Experimentally, SnNiCoMn (F-43m) has a saturation moment per atom of 1.2 μB (5 K, magnetisation isotherm to 50 kOe).
Q: What does PBEsol give for quaternary Heusler SnNiCoMn in F-43m, no. 216?
A: The magnetic moment per atom is 1.19 μ_B/atom.

Task: estimate the r2SCAN result for ZnPd3Fe2 in P4/mmm, no. 123.
Answer: magnetic moment per atom 1.18 μ_B/atom

Q: What does MS1 give for Al3Fe2Mn in Cmmm, no. 65?
A: The magnetic moment per atom is 0.00 μ_B/atom.

Q: What does PBEsol give for HgV3 in Pm-3n, no. 223?
A: The magnetic moment per atom is 0.31 μ_B/atom.

Q: What does rSCAN give for MnYSi in P4/nmm, no. 129 (on the lattice of LaMnSi)?
A: The magnetic moment per atom is 0.67 μ_B/atom.

Q: What does r2SCAN give for CeNaS2 in R-3m, no. 166?
A: The magnetic moment per atom is 0.25 μ_B/atom.

Q: What does PBEsol give for Cu2ZnMg2O5 in Imm2, no. 44?
A: The magnetic moment per atom is 0.20 μ_B/atom.

Q: What does PBEsol+SOC give for CuLaSc2 in P4mm, no. 99?
A: The magnetic moment per atom is 0.00 μ_B/atom.

Task: estimate the WC result for Ga2CoNb in P4/mmm, no. 123 (on the lattice of VCoGa2).
Answer: magnetic moment per atom 0.05 μ_B/atom

Task: estimate the r2SCAN result for CdFeRhSc in I-4m2, no. 119 (remark: doubtful: it relaxed to a cell whose proportions differ from the given one's by over 8%).
Answer: magnetic moment per atom 0.61 μ_B/atom

Task: estimate the vdW-DF-cx result for Ni2PtCoN in P4/mmm, no. 123 (remark: not the ground state).
Answer: magnetic moment per atom 0.00 μ_B/atom

As measured, Fe0.2Ni0.8 (alloy, Fm-3m) has a saturation moment per atom of 1.06 μB (magnetization below 5 K).
Task: estimate the SCAN result for Ni4Fe in Immm, no. 71.
Answer: magnetic moment per atom 1.15 μ_B/atom